r2SCAN+U, without spin-orbit coupling, averaged at 300 K, over all directions gives trigonal Sc2MoO6 (space group #150) a direction-averaged hole mass of 5.69 m_0.
r2SCAN+D4 predicts that monoclinic Hg2TeI3 (space group #14) has an atomic volume of 37.8 Å3/atom.
r²SCAN gives MAX-phase Ti2AlN a net magnetic moment μ of 0.00 Bohr magnetons per atom.
r²SCAN gives a (100) slab of pyrite-type PtSb2 (space group #205) a valence band maximum below the vacuum level of 4.79 eV.
r2SCAN+rVV10 gives W2N (space group P63/mmc) a shear modulus μ of 144 GPa and a Young's modulus of 383 GPa. As measured, W2N (fcc, Fm-3m) has a Young's modulus of 295 GPa (film, 298 K, nanoindentation).
r2SCAN+rVV10 predicts that the (11-20) surface of CdBiAs (space group P3m1) (remark: perhaps lowered by a distortion) has a γ_surf of 0.53 J m⁻².
r²SCAN predicts that hexagonal PrInO3 (space group #185) has an atomic volume of 15.4 Å3/atom.
HSE gives orthorhombic NaHoHf2O6 (space group #44) an atomic volume of 12.7 Å3/atom.
r²SCAN gives Ca2Zn12Al5 (space group R-3m) a net magnetic moment μ of 0.00 Bohr magnetons per atom.
r²SCAN predicts that a He interstitial (He_i) in triclinic AlGe (space group #2) has a binding energy Eb of one inserted He atom of -1.00 eV, an excess volume of the cell with one added He atom over the pristine cell of 6.4 Å3 and a change in the cell's net magnetic moment due to a single helium interstitial of 0.00 Bohr magnetons.
GGA-PBEsol predicts that hexagonal Zr5Ge3 (space group #193) has a K0 of 132 GPa.
r2SCAN+rVV10 gives Cd4BeTe5 (space group I-4m2) an atomic volume of 32.0 Å3/atom.
r²SCAN predicts that tetragonal Pd8Te (space group #139) has a K0 of 170 GPa.
r²SCAN predicts that T2-V5SiB2 has an atomic volume of 11.1 Å3/atom. In the lab, V5SiB2 (I4/mcm) shows a volume of 11.38 Å³/atom (diffraction).
r2SCAN+rVV10 gives BaSbF5 (space group Pbcm) a calculated energy gap of 5.18 eV.
r²SCAN gives a H interstitial (H_i) in monoclinic Fe5Al (space group #12) a binding energy Eb of one inserted H atom of -0.05 eV, an excess volume of the cell with one added H atom over the pristine cell of 3.0 Å3, a change in the cell's net magnetic moment due to a single hydrogen interstitial of 0.10 Bohr magnetons and a net moment loss −ΔM on addition of one H atom of -0.10 Bohr magnetons.
r²SCAN gives a (311) slab of beta-La an electron work function of 2.93 eV. Measurements on La (phase not stated) find a work function of 3.3 eV (thermionic).
r²SCAN predicts that cubic BaSnO3 (space group #221) has a K0 of 159 GPa. As measured, it has a bulk modulus of 145.8 GPa (polycrystal, 95% dense, ultrasonic pulse-echo).
r²SCAN predicts that tetragonal BaCu2O2 (space group #141) has a calculated smallest direct band-gap energy Eg,dir of 1.60 eV.
r2SCAN with independent particles and HSE06's gap, at 589 nm predicts that orthorhombic SrZnO2 (space group #62) (gap: HSE06, wavelength: 589, thickness: 500) has a refractive index at 589 nm (for photon energies below the direct gap) of 1.94 and a double refraction at 589 nm (if that is longer than the direct-gap wavelength) of 0.043.
r²SCAN predicts that the (001) surface of La4O4SeS2 (space group Amm2) has a γ_surf of 0.87 J m⁻².
r²SCAN predicts that the (11-1) surface of Tb2Ir2In (space group C2/c) has a γ_surf of 1.26 J m⁻².
RPBE gives a (100) slab of tetragonal Sc4GeS3 (space group #139) a ΔE_H (RPBE) of 0.47 eV, a ΔE_O (RPBE) of -0.52 eV and a ΔE_H* − ΔE_O* (RPBE) of 0.99 eV.
r²SCAN gives a (102) slab of monoclinic Sn5Se7 (space group #11) a γ_surf of 0.07 J m⁻².
r2SCAN+rVV10 predicts that orthorhombic Pr2CuGe3 (space group #69) has a K0 of 91 GPa.
r2SCAN+rVV10 predicts that a (0001) slab of rhombohedral Ba3V2O8 (space group #166) has an electron affinity (semilocal DFT) of 0.55 eV and a VBM depth below vacuum (semi-local functional) of 4.75 eV.
r²SCAN predicts that monoclinic LaSbS3 (space group #14) has a formation energy of -1.38 eV/atom.
DFT-LDA predicts that the (10-12) surface of Nb5Ga4 (space group P63/mcm) has a γ_surf of 2.43 J m⁻².
r2SCAN+rVV10 predicts that Na5YO4 (space group Pbca) has a net magnetic moment μ of 0.00 Bohr magnetons per atom.
r²SCAN predicts that AlZr3N2 (space group P63/mmc) has an atomic volume of 14.9 Å3/atom.
r2SCAN+U predicts that tetragonal Sr3FeTiO7 (space group #107) has a mass per unit volume of 5.21 g cm⁻³, an energy relative to the most stable decomposition products of 5 meV/atom and a density of states at the Fermi energy of 0.06 per eV per atom.
r²SCAN gives tetragonal Nb3Mo7 (space group #123) a formation energy of -0.11 eV/atom.